CaWO4 [I41/a], Sr substituting for Ca, 12.5% Sr by DD-RSH-CAM => calculated widest gap near the Fermi level 7.075 eV, calculated gap between filled and empty levels 7.075 eV
CuBS2 [No. 122] by AM05 => calculated widest gap near the Fermi level 1.678 eV, calculated gap between filled and empty levels 1.678 eV; vs experimental value: band gap = 3.61 eV (powder, UV-Vis diffuse reflectance)
NbCrCa2O6 [No. 14], neutral niobium vacancy, 40-atom supercell by HSE06 hybrid DFT (remark: not the ground state) => calculated widest gap near the Fermi level 2.012 eV, calculated gap between filled and empty levels 2.012 eV, net spin moment of the cell 7 μB, largest spin moment on one atom 1.741 μB
SnHfS4, substitutional phosphorus impurity at the sulfur site (next to 1 Hf and 2 Sn) in a sheet, 12.5% P-doped by HSE06 hybrid DFT => calculated widest gap near the Fermi level 1.296 eV, calculated gap between filled and empty levels 1.296 eV, net spin moment of the cell 1 μB, largest spin moment on one atom 0.509 μB
Al2GaB3N6 [No. 6], neutral gallium on the aluminum site (site 2 of 2), 24-atom supercell by HSE06 hybrid DFT => calculated widest gap near the Fermi level 4.359 eV, calculated gap between filled and empty levels 4.359 eV
AuCsTe2Se [No. 15], neutral tellurium vacancy, 40-atom supercell by HSE06 hybrid DFT => calculated widest gap near the Fermi level 1.399 eV, calculated gap between filled and empty levels 1.399 eV
Lu2O3 [R-3c], S substituting for O, 1 in 18 by r2SCAN meta-GGA => calculated widest gap near the Fermi level 4.134 eV, calculated gap between filled and empty levels 4.134 eV; vs experimental value: undoped Lu2O3 (Ia-3): band gap = 5.5 eV (optical edge)
Al4CO4 [Cmc21] by HSE06 hybrid DFT => calculated widest gap near the Fermi level 5.184 eV, calculated gap between filled and empty levels 5.184 eV
Ga7InP8 [No. 119], substitutional arsenic impurity at the phosphorus site (next to 4 Ga), 1 out of 16 by TASK => calculated widest gap near the Fermi level 2.266 eV, calculated gap between filled and empty levels 2.266 eV
Tl2NaKBr4 [No. 10], substitutional indium impurity at the thallium site (site 1 of 2), 1 out of 8 by B3PW91 => calculated widest gap near the Fermi level 4.159 eV, calculated gap between filled and empty levels 4.159 eV
WMnCa2O6 [No. 14] by r2SCAN+rVV10 (remark: not the ground state) => calculated widest gap near the Fermi level 0.851 eV, calculated gap between filled and empty levels 0.851 eV
HgCu2GeSSe3 [No. 8] by HSE06 hybrid DFT => calculated widest gap near the Fermi level 0.619 eV, calculated gap between filled and empty levels 0.619 eV